Computed values

formula & symmetry & system & functional & remark & result & experimental value \\
\hline
ZnSiPAs & No. 160 & (11$\bar{2}$0) slab, 3.9 Å film & GGA-PBE & - & average nearest-neighbor distance 2.256 Å; distance between the top and bottom atomic planes of the slab 3.031 Å; minimum atomic pair distance r$_{min}$ 2.147 Å & - \\
AgCuAl$_{2}$ & No. 8 & (010) slab, 7.4 Å film & GGA-PBE & - & average nearest-neighbor distance 2.574 Å; distance between the top and bottom atomic planes of the slab 6.198 Å; minimum atomic pair distance r$_{min}$ 2.474 Å & - \\
SnSSe & P-3m1 & Ta substituting for Sn, 12.5% Ta & PBE+D3(BJ) & doubtful: the moment doesn't fit the electron count, so bands are partly filled on this k-mesh & computed E$_{LUMO}$ − E$_{HOMO}$ 0.000 eV & - \\
wurtzite InAs & P63mc & neutral Ar interstitial, 36-atom cell, As-rich & GGA-PBEsol & - & formation energy E$_{f}$ 2.2 eV & - \\
ordered Sn$_{0.5}$Ge$_{0.5}$Se & No. 11 & - & rev-vdW-DF2 & - & volume per atom 26 Å^3/atom & - \\
NbAs$_{2}$ & No. 12 & (100) slab, 8.1 Å film & GGA-PBE & doubtful: it includes the strain energy of another functional's geometry & surface energy per unit area 1.4 J m⁻² & - \\
HfGe$_{2}$SiO$_{8}$ & No. 65 & - & GGA-PBEsol & - & lattice parameter along the a axis 6.223 Å; b lattice parameter 6.394 Å; length of lattice vector c 5.880 Å & - \\
TiSnSe$_{4}$ & No. 10 & 2D slab, 1 layer & DFT-LDA & - & energy of cleavage 0.2 J m⁻² & - \\
HfTiO4 & I41/amd & (110) surface, 7.2 Å film & GGA-PBE & - & computed E$_{gap}$ 3.0 eV & HfTiO4 (orthorhombic, Pbcn): optical gap 3.42 eV (film, annealed, indirect allowed transition, XPS Hf:Ti 0.38:0.62, optical absorption) \\
SiSn & Pmm2 & (100) surface, 14.9 Å film, hydrogen-capped & HSE & - & computed minimum direct band gap 1.320 eV & - \\
α-quartz GeO$_{2}$ & - & (0001) slab, 11.4 Å film & GGA-PBEsol & - & surface energy per unit area 0.6 J m⁻² & - \\
WRh$_{3}$ & No. 194 & (0001) slab, 10.8 Å film & GGA-PBEsol & - & density of states N(E) averaged over approximately E$_{F}$ ± 0.2 eV 1.030 states/eV per atom & - \\
LiI & No. 186 & (10$\bar{1}$0) slab, 11.9 Å film & GGA-PBE & - & CBM depth below vacuum 2.2 eV & LiI (Fm-3m): electron affinity 1.4 eV \\
BaPbTi2O6 & P4mm & neutral Pb interstitial, 30-atom cell & rVV10 & - & computed largest energy gap near the Fermi level 0.632 eV; computed E$_{LUMO}$ − E$_{HOMO}$ 0.000 eV & - \\
FeCoNi & No. 156 & - & GGA-PBE & doubtful: it includes the strain energy of another functional's geometry & enthalpy of formation 0.0 eV/atom & - \\
Mn$_{3}$Ir & No. 194 & (0001) slab, 8.0 Å film & GGA-PBEsol & doubtful & average nearest-neighbor distance 2.363 Å; distance between the top and bottom atomic planes of the slab 6.002 Å; minimum atomic pair distance r$_{min}$ 2.322 Å & - \\
In3GaTe2Se2 & P3m1 & Bi substituting for Te (site 1 of 2), 1 in 8 & PBE+D3(BJ) & doubtful: the moment doesn't fit the electron count, so bands are partly filled on this k-mesh & net μ$_{spin}$ per cell 0.556 μB; maximum atom-resolved spin moment 0.152 μB & - \\
Fe$_{3}$NiB$_{2}$ & No. 63 & Zn$_{Ni}$, 1 in 4 & GGA-PBEsol & - & lattice parameter along the a axis 7.067 Å; b lattice parameter 7.119 Å; length of lattice vector c 4.166 Å; average distance from the impurity site to the 15 nearest atoms 2.491 Å; change in average atomic volume 1.232 % & - \\
YAgSb$_{2}$ & No. 129 & (100) slab, 8.6 Å film & CHGNet 0.3.0 (machine-learned potential) & - & surface energy per unit area 0.4 J m⁻² & - \\
Ti$_{5}$CN$_{4}$ & No. 166 & neutral V$_{N}$ (site 2 of 2), 40-atom cell, from the pure elements & MACE-MPA-0 (machine-learned potential) & - & formation energy E$_{f}$ 2.7 eV & - \\
PbSb$_{2}$O$_{6}$ & No. 162 & (11$\bar{2}$0) slab, 8.1 Å film & HSE06@PBE & - & computed E$_{gap}$ 3.5 eV & bulk PbSb2O6 (P-31m): band gap 3.54 eV (powder, UV-vis diffuse reflectance) \\
zircon-type ScAsO$_{4}$ & - & - & DFT-LDA & - & enthalpy of formation -2.5 eV/atom & - \\
alpha-PbO & P4/nmm & sheet, 1 layer & GGA-PBEsol & - & IP 4.7 eV & - \\
Bi$_{3}$SbSe$_{3}$Te$_{3}$ & - & 2D slab & HSE & - & computed E$_{gap}$ 1.4 eV & - \\
SnGeSi & No. 156 & (11$\bar{2}$0) slab, 4.2 Å film, hydrogen-capped & vdW-DF-cx & - & IP 4.9 eV & - \\
NbP & No. 109 & - & MACE-MPA-0 (machine-learned potential) & - & volume per atom 16 Å^3/atom & - \\
VP & - & film, in (10$\bar{1}$0) orientation,, about 8 Å thick, with Se for the outermost P & GGA-PBE & - & density of states N(E) averaged over approximately E$_{F}$ ± 0.2 eV 0.989 states/eV per atom; near-E$_{F}$ spin polarization 13.54 %; maximum atom-resolved spin moment 0.972 μB & - \\
Al2InGaO6 & R3 & - & SevenNet-l3i5+D3(BJ) (machine-learned potential) & - & Voigt–Reuss–Hill shear modulus 103.7 GPa; E$_{Hill}$ 265.3 GPa; maximum phonon frequency at Γ (simulation cell) 698.9 1/cm; enthalpy of mixing ΔH$_{mix}$ from the R3c end members AlGaO$_{3}$ and AlInO$_{3}$ 16.11 meV per atom; ν (Hill average) 0.279; aggregate compressional wave velocity V$_{P}$ 7.734 km/s & - \\
Ti$_{2}$CN & No. 164 & (10$\bar{1}$0) slab, 5.2 Å film & AM05 & - & density of states N(E) averaged over approximately E$_{F}$ ± 0.2 eV 0.672 states/eV per atom & - \\
SbPO$_{4}$ & No. 11 & 2D slab, 1 layer & PBE+D4 & - & IP 6.6 eV & - \\
K$_{6}$ZnS$_{4}$ & No. 186 & As$_{S}$ (7-fold site), 6.25% As & PW91 & - & computed largest energy gap near the Fermi level 1.476 eV; computed E$_{LUMO}$ − E$_{HOMO}$ 0.000 eV & - \\
SnGeO4 & Cmmm & (010) surface, 9.8 Å film & GGA-PBEsol & - & surface energy per unit area 1.2 J m⁻² & - \\